Computed values

Cs2AgInBr6 [I4/mmm]
functional: GGA-PBE
unit-cell edge length a: 7.928 Å
c lattice constant: 11.21 Å

Ga4Al2N3P3 [P3m1], silicon atom occupying a gallium lattice site (SiGa) (site 1 of 4), site fraction 1/12
functional: GGA-PBEsol
unit-cell edge length a: 3.507 Å
c lattice constant: 17.34 Å
average distance from the dopant site to its nearest neighbor: 1.763 Å
relative change in mean atomic volume: 0.318 %

intermetallic SrCu2Ga [R-3m], cadmium atom occupying a gallium lattice site (CdGa), x_Cd = 25%
functional: r2SCAN meta-GGA
unit-cell edge length a: 4.304 Å
c lattice constant: 15.96 Å
mean distance between the dopant and its 6 nearest neighbours: 2.599 Å
relative change in mean atomic volume: 2.752 %

C15b ZrNi5, silver atom occupying a nickel lattice site (AgNi) (16-fold site), x_Ag = 20%
functional: GGA-PBEsol
unit-cell edge length a: 6.742 Å
mean distance between the dopant and its 16 nearest neighbours: 2.826 Å
relative change in mean atomic volume: 6.306 %

Al4P3As [Amm2], magnesium atom occupying an aluminum lattice site (MgAl) (next to 4 P), doped at 1 in 16, biaxially strained by -1.2% in the (001) plane
functional: DFT-LDA
unit-cell edge length a: 3.838 Å
b-axis length: 7.675 Å
c lattice constant: 11.24 Å
mean distance between the dopant and its 4 nearest neighbours: 2.485 Å
relative change in mean atomic volume: 1.107 %

B2 HfRu [Pm-3m]
functional: GGA-PBE
unit-cell edge length a: 3.241 Å
volumetric mass density: 13.63 g cm⁻³
mean nearest-neighbour distance: 2.807 Å
shortest nearest-neighbor distance: 2.807 Å
expt.: a = 3.233 Å (diffraction)

MnTe [P63/mmc]
functional: GGA-PBEsol
remark: not the ground state
unit-cell edge length a: 4.143 Å
c lattice constant: 5.706 Å
expt.: a = 4.137, c = 6.717 Å (diffraction)

Ga2CS [P3m1], biaxially strained by +2% in the ordered crystal's own (0001) plane
functional: GGA-PBE
unit-cell edge length a: 3.607 Å
c lattice constant: 6.184 Å

NbSnS4 (niobium tin sulfide) [P-3m1]
functional: PBE+D3(BJ)
unit-cell edge length a: 3.503 Å
c lattice constant: 11.47 Å

K4HgP2 (potassium mercury phosphide) [R-3m]
functional: r2SCAN meta-GGA
unit-cell edge length a: 5.652 Å
c lattice constant: 27.12 Å
expt.: a = 5.671 Å (single crystal, single-crystal X-ray diffraction)

Si3C [P-1], As substituting for C, 1 in 8
functional: r2SCAN meta-GGA
unit-cell edge length a: 3.523 Å
b-axis length: 6.093 Å
c lattice constant: 6.202 Å
average distance from the dopant site to its nearest neighbor: 2.042 Å
relative change in mean atomic volume: 4.364 %

TaWS2Se2 [P3m1], arsenic atom occupying a selenium lattice site (AsSe) (next to 3 W), site fraction 1/8
functional: PBE+D3(BJ)
unit-cell edge length a: 3.295 Å
c lattice constant: 12.27 Å
mean distance between the dopant and its 3 nearest neighbours: 2.559 Å
relative change in mean atomic volume: -0.574 %

Bi4SSe5, lead atom occupying a bismuth lattice site (PbBi) (site 2 of 4) in a sheet, site fraction 1/8
functional: GGA-PBEsol
unit-cell edge length a: 4.099 Å
b-axis length: 7.082 Å
geometric thickness (center to center of the outermost atoms): 7.026 Å
mean distance between the dopant and its 6 nearest neighbours: 2.937 Å
change in the in-plane area per atom: 0.206 %

GeSi2N4 [Pm]
functional: GGA-PBEsol
unit-cell edge length a: 7.760 Å
b-axis length: 2.968 Å
c lattice constant: 7.769 Å

beta-Si3N4 [P63/m]
functional: GGA-PBEsol
unit-cell edge length a: 7.628 Å
c lattice constant: 2.912 Å
expt.: a = 7.608, c = 2.911 Å (hexagonal, 298 K, hexagonal form with the shorter c axis)

SnSiC2 [P3m1], indium atom occupying a tin lattice site (InSn) (site 2 of 3), site fraction 1/9
functional: GGA-PBE
unit-cell edge length a: 3.341 Å
c lattice constant: 16.60 Å
mean distance between the dopant and its 4 nearest neighbours: 2.183 Å
relative change in mean atomic volume: 0.033 %

calcium cyanamide [R-3m]
functional: r2SCAN meta-GGA
unit-cell edge length a: 3.689 Å
c lattice constant: 14.83 Å
expt.: a = 3.68, c = 14.88 Å (F5_1 type)

FeNbO4 [Cmmm]
functional: GGA-PBEsol
remark: not the ground state
unit-cell edge length a: 6.523 Å
b-axis length: 6.703 Å
c lattice constant: 3.023 Å
volumetric mass density: 5.345 g cm⁻³
mean nearest-neighbour distance: 1.981 Å
shortest nearest-neighbor distance: 1.971 Å

intermetallic NiCu2Al3 [P-3m1]
functional: GGA-PBEsol
unit-cell edge length a: 4.132 Å
c lattice constant: 5.066 Å
volumetric mass density: 5.912 g cm⁻³
mean nearest-neighbour distance: 2.507 Å
shortest nearest-neighbor distance: 2.497 Å

Ba3CdTa2O9 [P-3m1], Mo substituting for Ta, 1 in 4
functional: GGA-PBE
unit-cell edge length a: 5.942 Å
c lattice constant: 7.331 Å
mean distance between the dopant and its 6 nearest neighbours: 2.003 Å
relative change in mean atomic volume: -0.643 %

SnGe7C4 [Cm], antimony atom occupying a germanium lattice site (SbGe) (site 1 of 7), site fraction 1/21
functional: GGA-PBEsol
unit-cell edge length a: 13.39 Å
b-axis length: 3.559 Å
c lattice constant: 8.601 Å
mean distance between the dopant and its 2 nearest neighbours: 2.485 Å
relative change in mean atomic volume: 2.779 %

intermetallic MnCo4Ni3 [P-4m2], iron atom occupying a cobalt lattice site (FeCo) (site 3 of 3), x_Fe = 12.5%
functional: GGA-PBEsol
unit-cell edge length a: 3.507 Å
c lattice constant: 6.916 Å
mean distance between the dopant and its 12 nearest neighbours: 2.453 Å
relative change in mean atomic volume: 0.239 %

iron [I4/mmm], substitutional ruthenium (RuFe), site fraction 1/32
functional: GGA-PBE
unit-cell edge length a: 2.431 Å
c lattice constant: 3.690 Å
mean distance between the dopant and its 12 nearest neighbours: 2.524 Å
relative change in mean atomic volume: 1.190 %

K3AuGe4 (potassium gold germanide) [Pmmn]
functional: r2SCAN meta-GGA
unit-cell edge length a: 6.689 Å
b-axis length: 11.89 Å
c lattice constant: 6.098 Å
expt.: a = 6.655, b = 11.911, c = 6.081 Å (diffraction, on the paper's own axes)